GGA-PBE predicts that indium phosphide (InP) (R-3m) has an E − EZB of 101.9 meV per atom.
rVV10 gives Ni11Ge2Te4 (P4mm) (+2% biaxial strain in the (001) plane, other dimensions held) an avg. NN distance rNN of 2.532 Å, a min. Te–1NN distance of 2.539 Å and a maximum first-shell Te–neighbour separation r_max of 2.712 Å.
DFT-LDA predicts that ordered W0.5Mo0.5O3 (Pm) (remark: doubtful) has a hole conductivity effective mass (directional harmonic mean) of 1.701 m₀.
GGA-PBE predicts that ordered Hg0.5Zn0.5Te (P3m1) has a ρ of 6.532 g cm⁻³, an avg. NN distance rNN of 2.737 Å, a lattice parameter a of 4.525 Å, a unit cell dimension c of 7.471 Å and an average nearest-neighbor distance at the 4-coordinate Te site of 2.784 Å.
PET-OMAD-S (machine-learned potential) predicts that AuIn2 (P-3m1) has a V/N of 22.5 Å3/atom. Measurements on AuIn2 (Fm-3m) find a volume of 22.91 Å³/atom (diffraction).
GGA-PBEsol predicts that MnFePd3Ni3 (Pmmm) (at 1.5 GPa) has a maximum first-shell Pd–neighbour separation r_max of 2.688 Å and a volume change of -0.737 %.
GGA-PBEsol gives La2PbZrO6 (R-3) (remark: doubtful: it includes the strain energy of another functional's geometry) an enthalpy of formation of -2.98 eV atom⁻¹.
PET-OMat-S+D3(BJ) (machine-learned potential) gives layered perovskite Li2La2Ti3O10 a V/N of 11.4 Å3/atom.
r2SCAN meta-GGA predicts that Ti4CAs (I-4m2) has a calculated electronic band gap of 0.00 eV.
GGA-PBE predicts that HgZn2SeTe2 (I-4m2) (remark: without LO-TO splitting) has a highest Γ-point phonon frequency of 180 cm-1.
r2SCAN meta-GGA gives MgLiP (P-62m) (remark: doubtful: it includes the strain energy of another functional's geometry) an enthalpy of formation of -0.80 eV atom⁻¹.
GGA-PBEsol gives Ca2Pd2Ge (Fdd2) (biaxially strained by +0.5% in the (100) plane) a lattice parameter a of 9.803 Å, a b-axis lattice constant of 15.46 Å, a unit cell dimension c of 5.574 Å, a ρ of 5.751 g cm⁻³, an avg. NN distance rNN of 2.703 Å and a min. Ge–1NN distance of 2.484 Å.
rev-vdW-DF2 gives Ge2As2Te5 (P-3m1) (at 3 GPa) a lattice parameter a of 4.091 Å, a unit cell dimension c of 16.19 Å, a ρ of 6.600 g cm⁻³, an avg. NN distance rNN of 2.879 Å, a min. As–1NN distance of 2.834 Å and a maximum first-shell As–neighbour separation r_max of 2.983 Å. When Ge2As2Te5 (trigonal, P-3m1) at ambient pressure is measured, a = 4.084, c = 17.01 Å and the density is 6.3 g/cm³ (X-ray density).
r2SCAN meta-GGA gives zinc-blende aluminum phosphide (F-43m) (+2.4% [110] uniaxial strain) (remark: without LO-TO splitting) a highest Γ-point phonon frequency of 438 cm-1. In experiments on unstrained AlP (zincblende, F-43m), the zone-centre TO phonon is 54.5 meV.
GGA-PBEsol predicts that CuAu-ordered GaAlN2 (P-4m2) (+1.5% biaxial strain in the (110) plane) has a (110) out-of-plane strain of -1.679 %.
PET-OMAD-S (machine-learned potential) predicts that alpha-molybdenum disilicide (at 12 GPa) (remark: without LO-TO splitting) has a highest Γ-point phonon frequency of 444 cm-1. When MoSi2 (I4/mmm) at ambient pressure is measured, the highest zone-centre phonon is 440 cm⁻¹ (Raman scattering).